According to DFT (PBEsol), gallium(III) sulfide (space group No. 109) (+2% [001] uniaxial strain) has a mean atomic volume of 25 Å³ per atom. Experimentally, unstrained Ga2S3 (Cc) has a volume of 21.34 Å³/atom (294 K, diffraction).
At the DFT (PBEsol) level, Hf$_5$Te$_4$ (space group No. 87) (-0.5% (001) biaxial strain) shows a mean atomic volume of 23 Å³ per atom.
According to r²SCAN+rVV10, CaB$_2$F$_8$ (space group No. 164) has a mean atomic volume of 12 Å³ per atom. Measurements on CaB2F8 (Pbca) find a volume of 12.56 Å³/atom (diffraction).
At the EAM (force field) level, Al$_4$Ni$_3$Ag (space group No. 115) (+0.8% [001] uniaxial strain) shows a mean atomic volume of 15 Å³ per atom.
According to DFT (r2SCAN), HfZr$_5$S$_6$ (space group No. 189) has a mean atomic volume of 20 Å³ per atom.
At the DFT (PBEsol) level, Ag2CuF4 (space group Cmce) (-0.5% biaxial strain in the (001) plane) shows a mean atomic volume of 15 Å³ per atom.
According to MS-B86bl, Ti$_4$CrMoFe$_2$ (space group No. 123) (remark: doubtful: the cells may be in different spin or electronic states, so their differences needn't come from the stated change) has a mean atomic volume of 14 Å³ per atom.
According to DFT (PBEsol), Li$_3$NiH$_6$ (space group No. 12) (remark: doubtful: it relaxed to a cell whose proportions differ from the given one's by over 8%) has a mean atomic volume of 8 Å³ per atom.
At the DFT (PBEsol) level, tetragonal SmSc2O4Cl (space group P4/mmm) shows a mean atomic volume of 15 Å³ per atom.
According to hybrid DFT (HSE06), Ta$_3$TiV$_2$Pt$_2$ (space group No. 107) has a mean atomic volume of 16 Å³ per atom.
At the PET-OMAD-S (machine-learned potential) level, Hf$_2$TlC (space group No. 194) (+3% [0001] uniaxial strain) shows a mean atomic volume of 18 Å³ per atom.
At the mBEEF level, Ru$_2$RhNiAl$_4$ (space group No. 99) shows a mean atomic volume of 13 Å³ per atom.